Within DFT (r2SCAN), lanthanum substituting for strontium ($\mathrm{La_{Sr}}$) (4-fold site) in Sr$_5$Ge$_3$ (I4/mcm) (10% La doping) is found to have a unit-cell parameter a of 8.117 Å, a lattice parameter c of 15.82 Å, an average distance from the dopant site to its 4 nearest neighbors of 3.195 Å and a lattice volume change on a per-atom basis of -0.958 %.

Re substituting for Ti in Ti2Ag (I4/mmm) (1 in 18) was studied in DFT (r2SCAN), where its unit-cell parameter a equals 2.837 Å, its lattice parameter c equals 12.56 Å, its average distance from the dopant site to its 12 nearest neighbors equals 2.839 Å and its lattice volume change on a per-atom basis equals -1.347 %.

Lithium substituting for silver ($\mathrm{Li_{Ag}}$) (site 4 of 4) in Sr$_2$Ag$_5$Al$_3$ (C222) (1 of 15 replaced) was studied in DFT-PBEsol, where its unit-cell parameter a equals 6.153 Å, its lattice parameter b equals 6.176 Å, its lattice parameter c equals 11.46 Å, its average distance from the dopant site to its 5 nearest neighbors equals 2.616 Å and its lattice volume change on a per-atom basis equals -0.036 %.

Copper substituting for nickel ($\mathrm{Cu_{Ni}}$) in Ba$_3$CaNi (R$\bar{3}$m) (1 of 7 replaced) was studied in DFT-PBEsol, where its unit-cell parameter a equals 8.589 Å, its lattice parameter c equals 10.50 Å, its average distance from the dopant site to its 6 nearest neighbors equals 3.127 Å and its lattice volume change on a per-atom basis equals 1.291 %.

Within DFT (r2SCAN), Cd$_3$Zn$_3$S$_2$Se$_4$ (Pm) is found to have a unit-cell parameter a of 7.105 Å, a lattice parameter b of 4.090 Å and a lattice parameter c of 10.12 Å.

Within DFT (r2SCAN), Y$_8$GeP$_3$Te$_4$ (R$\bar{3}$m) is found to have a unit-cell parameter a of 8.313 Å and a lattice parameter c of 21.15 Å.

When ZrPdSb (Pnma) is measured, a = 6.814, b = 4.289, c = 7.87 Å (diffraction, on the paper's own axes). Within DFT (r2SCAN), ZrPdSb (Pnma) is found to have a unit-cell parameter a of 6.847 Å, a lattice parameter b of 4.327 Å and a lattice parameter c of 7.987 Å.

Iron substituting for manganese ($\mathrm{Fe_{Mn}}$) in TiVCrMn (P4mm) (1 of 8 replaced) was studied in DFT (r2SCAN), where its unit-cell parameter a equals 2.917 Å, its lattice parameter c equals 5.915 Å, its average distance from the dopant site to its 14 nearest neighbors equals 2.697 Å and its lattice volume change on a per-atom basis equals -0.153 %.

A sheet of WSeTe was studied in DFT (r2SCAN), where its unit-cell parameter a equals 3.375 Å, its lattice parameter b equals 6.243 Å and its separation of the outermost nuclei along the surface normal equals 3.732 Å.

Within DFT (r2SCAN), Sc$_4$HfN$_5$ (Immm) is found to have a unit-cell parameter a of 3.183 Å, a lattice parameter b of 4.492 Å and a lattice parameter c of 15.93 Å.

Within DFT-PBEsol, rhodium substituting for magnesium ($\mathrm{Rh_{Mg}}$) in cubic magnesium dioxide (1 of 8 replaced) is found to have a unit-cell parameter a of 4.853 Å, an average distance from the dopant site to its 6 nearest neighbors of 2.059 Å and a lattice volume change on a per-atom basis of 1.029 %.

Within DFT (r2SCAN), germanium substituting for indium ($\mathrm{Ge_{In}}$) in Pt$_8$In$_2$P (Cmmm) (1 of 6 replaced) is found to have a unit-cell parameter a of 5.590 Å, a lattice parameter b of 5.601 Å, a lattice parameter c of 11.12 Å, an average distance from the dopant site to its 12 nearest neighbors of 2.828 Å and a lattice volume change on a per-atom basis of -0.572 %.

Bismuth substituting for selenium ($\mathrm{Bi_{Se}}$) in fischesserite Ag$_3$AuSe$_2$ (6.25% Bi doping) was studied in DFT (r2SCAN), where its unit-cell parameter a equals 10.06 Å, its average distance from the dopant site to its 7 nearest neighbors equals 2.900 Å and its lattice volume change on a per-atom basis equals 0.963 %.

Experimentally, LaAlO3 (Pm-3m) has a = 3.79 Å (perovskite, cubic perovskite cell). Experimentally, LaAlO3 (rhombohedral perovskite, R-3c) has a density of 6.51 g/cm³. cubic lanthanum aluminium oxide was studied in DFT (r2SCAN), where its unit-cell parameter a equals 3.784 Å, its crystallographic density D$_x$ equals 6.556 g/cm3, its average nearest-neighbor distance ⟨d$_{NN}$⟩ equals 2.049 Å and its average distance from La to its 12 nearest neighbors equals 2.676 Å.

Thallium substituting for tin ($\mathrm{Tl_{Sn}}$) (site 1 of 3) in Sn$_5$O$_6$ (P2$_1$/c) (5% Tl doping) was studied in r2SCAN+rVV10, where its unit-cell parameter a equals 13.23 Å, its lattice parameter b equals 4.852 Å, its lattice parameter c equals 5.879 Å, its average distance from the dopant site to its 6 nearest neighbors equals 2.241 Å and its lattice volume change on a per-atom basis equals -0.359 %.

Molybdenum substituting for titanium ($\mathrm{Mo_{Ti}}$) (site 2 of 3) in HfTi$_3$N$_4$ (C2/m) (1 of 18 replaced) was studied in DFT (r2SCAN), where its unit-cell parameter a equals 10.12 Å, its lattice parameter b equals 3.059 Å, its lattice parameter c equals 10.61 Å, its average distance from the dopant site to its 6 nearest neighbors equals 2.215 Å and its lattice volume change on a per-atom basis equals 0.295 %.

Cobalt substituting for aluminum ($\mathrm{Co_{Al}}$) in A15 V$_3$Al (1 of 8 replaced) was studied in DFT (r2SCAN), where its unit-cell parameter a equals 4.763 Å, its average distance from the dopant site to its 12 nearest neighbors equals 2.613 Å and its lattice volume change on a per-atom basis equals -1.448 %.

Within DFT (r2SCAN), hafnium substituting for magnesium ($\mathrm{Hf_{Mg}}$) in MgCN$_2$ (magnesium carbodiimide) (R$\bar{3}$m) (1 of 16 replaced) is found to have a unit-cell parameter a of 3.246 Å, a lattice parameter c of 14.26 Å, an average distance from the dopant site to its 6 nearest neighbors of 2.189 Å and a lattice volume change on a per-atom basis of 0.397 %.

Experimentally, Ti3Ir (Pm-3n) has a = 5.009 Å (A15). A15 Ti$_3$Ir was studied in DFT (r2SCAN), where its unit-cell parameter a equals 4.996 Å.

Within DFT (r2SCAN), ZrNbSb (Fmmm) is found to have a unit-cell parameter a of 5.820 Å, a lattice parameter b of 5.831 Å, a lattice parameter c of 14.99 Å, a crystallographic density D$_x$ of 7.986 g/cm3, an average nearest-neighbor distance ⟨d$_{NN}$⟩ of 2.923 Å and an average distance from Sb to its 9 nearest neighbors of 2.933 Å.

Within DFT (r2SCAN), silver substituting for titanium ($\mathrm{Ag_{Ti}}$) in columbite titanium(IV) oxide (1 of 8 replaced) is found to have a unit-cell parameter a of 4.562 Å, a lattice parameter b of 5.565 Å, a lattice parameter c of 4.929 Å, an average distance from the dopant site to its 6 nearest neighbors of 2.065 Å and a lattice volume change on a per-atom basis of 2.036 %.

Nickel substituting for cobalt ($\mathrm{Ni_{Co}}$) in Zr$_5$CoPb$_3$ (P6$_3$/mcm) (1 of 4 replaced) was studied in DFT-PBEsol, where its unit-cell parameter a equals 8.689 Å, its lattice parameter c equals 5.824 Å, its average distance from the dopant site to its 6 nearest neighbors equals 2.605 Å and its lattice volume change on a per-atom basis equals 0.098 %.

Measurements on GdNiO3 (Pnma) find a = 5.49, b = 7.512, c = 5.26 Å (powder, 303 K, synchrotron X-ray diffraction, on the paper's own axes). perovskite gadolinium nickelate (Pnma) was studied in DFT-PBEsol, where its unit-cell parameter a equals 5.453 Å, its lattice parameter b equals 7.410 Å, its lattice parameter c equals 5.202 Å, its crystallographic density D$_x$ equals 8.340 g/cm3, its average nearest-neighbor distance ⟨d$_{NN}$⟩ equals 1.996 Å and its separation of the closest pair of atoms equals 1.912 Å.

Bromine substituting for selenium ($\mathrm{Br_{Se}}$) (next to 2 Ag, 3 Ca and 1 Y) in Ca$_2$YAgSe$_4$ (P2/m) (1 of 16 replaced) was studied in DFT (r2SCAN), where its unit-cell parameter a equals 7.170 Å, its lattice parameter b equals 4.154 Å, its lattice parameter c equals 7.179 Å, its average distance from the dopant site to its 6 nearest neighbors equals 3.118 Å and its lattice volume change on a per-atom basis equals 0.089 %.